Simulation summary

crystal & space group & system & theory & result & lab value \\
\hline
MnCoRbO$_{4}$ & P2$_{1}$/m, monoclinic & - & r2SCAN+U & mean atomic volume 13.2 Å^3/atom & - \\
ordered Mg$_{0.5}$Cd$_{0.5}$In & I4/mmm, tetragonal & - & r2SCAN+rVV10 & D$_{calc}$ 6.67 g/cm3; energy relative to the most stable decomposition products 28 meV/atom; crystal binding energy relative to isolated atoms 2.16 eV atom⁻¹; N(E$_{F}$) 0.38 per eV per atom & - \\
IrPSe & P2$_{1}$3, cubic & temperature: 300 & r²SCAN & phonon thermal conductivity κ$_{ph}$ in the direction where it is highest, from the Boltzmann equation with r2SCAN at 300 K 39.44 W/mK; isotopically pure average lattice thermal conductivity at 300 K (r2SCAN, BTE) 41.11 W/mK; four-phonon scattering fraction for heat-carrying modes at 300 K from the Boltzmann transport equation with r2SCAN 2.2 %; phonon mean free path at which the normalized cumulative κ$_{L}$ reaches 0.5 (BTE with r2SCAN, T = 300 K) 169.3 nm; κ$_{lat}$ along the a axis at 300 K from the phonon Boltzmann equation in r2SCAN 39.44 W/mK; lattice thermal cond. κ$_{latt}$ ∥ b (T = 300 K, r2SCAN, Boltzmann eq.) 39.44 W/mK & - \\
ReYB$_{2}$ & Pnma, orthorhombic & - & r²SCAN & D$_{calc}$ 9.75 g/cm3; energy relative to the most stable decomposition products -7 meV/atom; crystal binding energy relative to isolated atoms 6.59 eV atom⁻¹; N(E$_{F}$) 0.12 per eV per atom & - \\
SiPO$_{3}$N(110) & P1, triclinic & - & r²SCAN & surface energy 1.56 J m⁻² & - \\
NbTaMnO$_{6}$ & P2$_{1}$2$_{1}$2, orthorhombic & - & r2SCAN+U & total magnetic moment per atom 0.00 μB per atom & - \\
Hf2Zr3C3 & P63/mmc & - & r2SCAN, from the Fermi surface & average Drude plasma frequency 2.55 eV & - \\
GeO$_{2}$ & Pbcn, orthorhombic & - & r²SCAN & mean atomic volume 9.2 Å^3/atom & GeO2 (P42/mnm): volume = 9.26 Å³/atom (diffraction) \\
NbCuCs$_{2}$Te$_{4}$ & C2, monoclinic & - & r²SCAN & total magnetic moment per atom 0.00 μB per atom & - \\
Lu$_{2}$SrO$_{4}$ & Cmcm, orthorhombic & - & r²SCAN & mean atomic volume 14.1 Å^3/atom & - \\
MoW$_{2}$O$_{7}$F$_{2}$ & C2/m, monoclinic & - & GGA-PBEsol & E$_{form}$ -2.30 eV atom⁻¹ & - \\
Pt$_{3}$Rb$_{2}$S$_{4}$ & Fmmm, orthorhombic & - & r²SCAN & B$_{0}$ 28 GPa & - \\